Computed values

Compound & Symmetry & Case & Theory & Remark & Computed minimum direct energy gap [eV] & expt. \\
\hline
galena (lead(II) sulfide) & - & (110)-oriented surface, 12.5 Å thick film & GLLB-SC & - & 2.089 & bulk PbS (rocksalt, Fm-3m): smallest direct gap 0.41 eV (300 K) \\
GaAlO₃ & - & slab model of the (100) surface, slab thickness of about 12 Å, surface indexed in the ordered cell & HSE06@PBE & - & 4.985 & - \\
LaSO(110) & Cmce, no. 64 & 8.0 Å thick film & HSE06@PBE & - & 3.161 & - \\
InAlPAs & R3m, no. 160 & - & DFT (PBEsol) & - & 0.755 & - \\
rock salt thallium(I) bromide & Fm3̄m, no. 225 & - & HSE06@PBE & - & 2.502 & TlBr (Pm-3m): smallest direct gap 3.05 eV (optical) \\
Ge₂N₂O & Cmc2₁, no. 36 & - & PBE0@PBE & - & 5.206 & - \\
In₂SeS(100) & Pmn2₁, no. 31 & 8.1 Å thick film & DFT (PBEsol) & - & 1.164 & - \\
In₂GaAs₃(010) & Imm2, no. 44 & 12.6 Å thick film & HSE06 hybrid DFT & - & 1.234 & - \\
CaPbB₄C₄(100) & I422, no. 97 & 8.1 Å thick film & DFT (PBE) & - & 0.735 & - \\
In4AlP4Sb & I-4 & (100) surface, 14.0 Å film & DFT (PBEsol) & - & 1.075 & - \\
BAs & P63/mmc & sheet, 2 layers & HSE03 & - & 0.532 & bulk BAs (F-43m): smallest direct gap 4.12 eV (298 K, ellipsometry) \\
Ga4AlAs5 & Imm2 & - & HSE06@PBE & - & 1.397 & Al0.2Ga0.8As (alloy, F-43m): band gap 1.76 eV (film, low temperature, -400 mV bias, photocurrent onset) \\
B1 aluminum nitride(001) & - & 4.0 Å thick film & HSE06+D3(BJ) & - & 4.129 & AlN (F-43m): smallest direct gap 5.93 eV (film, spectroscopic ellipsometry) \\
ferroelectric sodium nitrite(100) & - & 5.3 Å thick film & DFT (PBEsol) & - & 2.367 & bulk NaNO2 (Imm2): optical gap 3.14 eV (293.15 K, optical absorption edge) \\
ScInN₂(110) & P4/mmm, no. 123 & 6.9 Å thick film & HSE06 hybrid DFT & - & 1.238 & - \\
lithium zirconium nitride & P3̄m1, no. 164 & - & HSE06@PBE & - & 3.707 & - \\
In3P2Sb & I-4m2 & (100) surface, 6.5 Å film & DFT (PBEsol) & doubtful: the gap is so narrow that the bands may be crossed or inverted & 0.668 & - \\
zirconium titanate & I4̄m2, no. 119 & - & HSE06 hybrid DFT & - & 3.903 & ZrTiO4 (alloy, Pbcn): band gap 3.65 eV (diffuse reflectance at room temperature) \\
Si₃H & - & freestanding sheet, outermost H replaced by Cl & HSE06 hybrid DFT & - & 2.348 & - \\
Ga₃Se₂S & Cm, no. 8 & - & DFT-LDA & - & 0.713 & - \\
tungsten disulphide & P6₃/mmc, no. 194 & freestanding sheet, 4-layer-thick film & DFT-LDA & - & 1.827 & bulk WS2 (P63/mmc): smallest direct gap 1.98 eV (300 K, A exciton transition energy, exciton binding not added) \\
YSc2N3 & I4/mmm & (110) surface, 6.9 Å film & DFT (PBEsol) & doubtful: the gap is so narrow that the bands may be crossed or inverted & 0.047 & - \\
Sn3S2Se4 & R3 & sheet, 1 layer & DFT (PBE) & - & 1.306 & - \\
Al2SeS & P63mc & sheet, 1 layer & HSE06@PBE & - & 3.478 & - \\
α-RbC₂N₃ & - & - & rSCAN & - & 5.035 & - \\
aluminum oxide(112̄0) & R3̄, no. 148 & 9.6 Å thick film & HSE06@PBE & - & 5.378 & bulk Al2O3 (sapphire, R-3c): band gap 8.86 eV (perpendicular orientation) \\
ZB gallium(III) arsenide(110) & - & 18.3 Å thick film & HSE06@PBE & - & 1.237 & bulk GaAs (cubic, F-43m): band gap 1.42 eV (direct) \\
Ca3S2Se & P-6m2 & (11-20) surface, 4.0 Å film & HSE06@PBE & - & 3.741 & - \\
WSeS & C2/m & sheet, 1 layer & HSE06@PBE & - & 2.290 & WSeS (alloy, P63/mmc): optical gap 1.77 eV (1 layer, micro-photoluminescence peak) \\
sphalerite zinc(II) selenide & - & - & HSEsol & - & 2.381 & band gap 2.7 eV (p-type) \\
PdSeS & Pca2₁, no. 29 & - & r2SCANh & - & 1.919 & PdSeS (alloy, Pbca): band gap 0.65 eV \\
WMoS₄ & C2/m, no. 12 & - & DFT-LDA & - & 1.519 & WMoS4 (alloy, P63/mmc): smallest direct gap 1.92 eV (80 K, reflectance) \\